Calculated properties

TiAuGa (P63/mmc) | r2SCAN+rVV10 | maximum magnetic moment on an individual atom 0.86 Bohr magnetons | magnetization 0.00 T | absolute value of the spin polarization at E_F 0.0 % | ferromagnetic stabilization energy relative to the lowest competing magnetic order -17 meV per magnetic atom
shandite-type Ni3Pb2Se2 (R-3m) | r2SCAN+rVV10 (remark: the magnetic order is undecided) | maximum magnetic moment on an individual atom 0.12 Bohr magnetons | magnetization 0.03 T | absolute value of the spin polarization at E_F 45 % | ferromagnetic stabilization energy relative to the lowest competing magnetic order 1 meV per magnetic atom
Mn2ZnAs2 (P42/nmc) | r2SCAN | maximum magnetic moment on an individual atom 3.94 Bohr magnetons | magnetization 0.00 T | ferromagnetic stabilization energy relative to the lowest competing magnetic order -425 meV per magnetic atom
antiperovskite Fe3NiN | r2SCAN | maximum magnetic moment on an individual atom 2.57 Bohr magnetons | magnetization 1.94 T | ferromagnetic stabilization energy relative to the lowest competing magnetic order 102 meV per magnetic atom [lab value: saturation moment per atom = 1.44 μB]
LiZr2Te3 (No. 160) | HSE06 | maximum magnetic moment on an individual atom 0.14 Bohr magnetons | magnetization 0.01 T
rutile chromium(IV) oxide | r2SCAN+U | maximum magnetic moment on an individual atom 1.91 Bohr magnetons | magnetization 0.82 T | absolute value of the spin polarization at E_F 100 % | ferromagnetic stabilization energy relative to the lowest competing magnetic order 167 meV per magnetic atom [lab value: saturation magnetisation = 0.647 T (298 K)]
Hf6FeIn2 (P-62m) | r2SCAN | maximum magnetic moment on an individual atom 1.37 Bohr magnetons | magnetization 0.00 T | absolute value of the spin polarization at E_F 0.0 % | ferromagnetic stabilization energy relative to the lowest competing magnetic order -15 meV per magnetic atom
La2Th3Si3C (No. 193) | r2SCAN+rVV10 (remark: the magnetic order is undecided) | maximum magnetic moment on an individual atom 0.05 Bohr magnetons | magnetization 0.03 T | absolute value of the spin polarization at E_F 2 %
V3AsN (No. 63) | r2SCAN+rVV10 | maximum magnetic moment on an individual atom 0.86 Bohr magnetons | magnetization 0.00 T | absolute value of the spin polarization at E_F 0.0 % | ferromagnetic stabilization energy relative to the lowest competing magnetic order -6 meV per magnetic atom
BaPd8P (No. 225) | r2SCAN (remark: the magnetic order is undecided) | maximum magnetic moment on an individual atom 0.07 Bohr magnetons | magnetization 0.03 T | absolute value of the spin polarization at E_F 28 % | ferromagnetic stabilization energy relative to the lowest competing magnetic order 0.0 meV per magnetic atom
lanthanum manganese oxide (No. 74) | r2SCAN | maximum magnetic moment on an individual atom 3.39 Bohr magnetons | magnetization 0.78 T | absolute value of the spin polarization at E_F 100 % | ferromagnetic stabilization energy relative to the lowest competing magnetic order 65.7 meV per magnetic atom [lab value: LaMnO3 (orthorhombic perovskite, Pnma): ordered moment = 3.87 μB (powder, for Mn, earlier experiment)]
Mn3As2 (No. 164) | r2SCAN+rVV10 | maximum magnetic moment on an individual atom 4.27 Bohr magnetons | magnetization 0.00 T | ferromagnetic stabilization energy relative to the lowest competing magnetic order -338 meV per magnetic atom [lab value: Mn3As2 (C2/m): ordered moment = 4.48 μB (for Mn, give or take 0.13, the largest of four Mn sites, at 3 K, by neutron diffraction, on a powder), saturation moment per atom = 0.1938 μB (magnetometry)]
epsilon-iron sesquioxide | r2SCAN+U | maximum magnetic moment on an individual atom 3.90 Bohr magnetons | magnetization 0.00 T | ferromagnetic stabilization energy relative to the lowest competing magnetic order -234 meV per magnetic atom [lab value: Fe2O3 (Pna21): ordered moment = 3.9 μB (nanostructure, for Fe, neutron powder diffraction at 200 K), saturation moment per atom = 0.09378 μB (nanostructure, 5 K, SQUID magnetometry)]
CsGdS2 (No. 166) | r2SCAN+rVV10 | maximum magnetic moment on an individual atom 6.97 Bohr magnetons | magnetization 0.00 T | ferromagnetic stabilization energy relative to the lowest competing magnetic order -2 meV per magnetic atom
Ni3MnO4 (No. 65) | HSE06 | maximum magnetic moment on an individual atom 4.19 Bohr magnetons | magnetization 0.00 T | ferromagnetic stabilization energy relative to the lowest competing magnetic order -93 meV per magnetic atom
Pa5Si3 (No. 193) | r2SCAN | maximum magnetic moment on an individual atom 0.44 Bohr magnetons | magnetization 0.16 T | absolute value of the spin polarization at E_F 13 % | ferromagnetic stabilization energy relative to the lowest competing magnetic order 5 meV per magnetic atom
YNi2ScO6 (R3) | HSE06 | maximum magnetic moment on an individual atom 1.64 Bohr magnetons | magnetization 0.00 T
Zr5Co3Cu (No. 107) | r2SCAN (remark: the magnetic order is undecided) | maximum magnetic moment on an individual atom 1.54 Bohr magnetons | magnetization 0.00 T | absolute value of the spin polarization at E_F 0.0 % | ferromagnetic stabilization energy relative to the lowest competing magnetic order -1 meV per magnetic atom
YFeSi (No. 129) | r2SCAN | maximum magnetic moment on an individual atom 2.51 Bohr magnetons | absolute value of the spin polarization at E_F 22 %
Tl2CoFeO6 (No. 146) | r2SCAN+U | maximum magnetic moment on an individual atom 3.96 Bohr magnetons | magnetization 0.53 T | ferromagnetic stabilization energy relative to the lowest competing magnetic order 20 meV per magnetic atom
Nb6PbSn (No. 200) | r2SCAN (remark: the magnetic order is undecided) | maximum magnetic moment on an individual atom 0.07 Bohr magnetons | magnetization 0.06 T | absolute value of the spin polarization at E_F 18 % | ferromagnetic stabilization energy relative to the lowest competing magnetic order 1 meV per magnetic atom
Cs2CrVBr6 (No. 139) | r2SCAN+U+rVV10 | maximum magnetic moment on an individual atom 3.58 Bohr magnetons | magnetization 0.00 T | ferromagnetic stabilization energy relative to the lowest competing magnetic order -20.2 meV per magnetic atom
TiTa2Mo (No. 225) | r2SCAN+rVV10 | maximum magnetic moment on an individual atom 0.70 Bohr magnetons | magnetization 0.00 T | absolute value of the spin polarization at E_F 0.0 % | ferromagnetic stabilization energy relative to the lowest competing magnetic order -11.4 meV per magnetic atom
YbRu (Pm-3m) | r2SCAN | maximum magnetic moment on an individual atom 0.64 Bohr magnetons | magnetization 0.00 T | absolute value of the spin polarization at E_F 0.0 % | ferromagnetic stabilization energy relative to the lowest competing magnetic order -11 meV per magnetic atom